Simulation summary

Q: What does HSE06@PBE give for the B1 RbCl (001) surface (slab thickness = 13.1 Å)?
A: The electron affinity χ is 0.98 eV.
In the lab, RbCl (Fm-3m) shows an electron affinity of 0.5 eV (film, photoelectric yield with synchrotron radiation).

Task: estimate the r2SCAN meta-GGA result for a (001) surface slab of In (approximately 7 Å thick, with Sb on the outermost In sites).
Answer: D(E) averaged from about 0.2 eV below to about 0.2 eV above E_F 0.707 states/eV per atom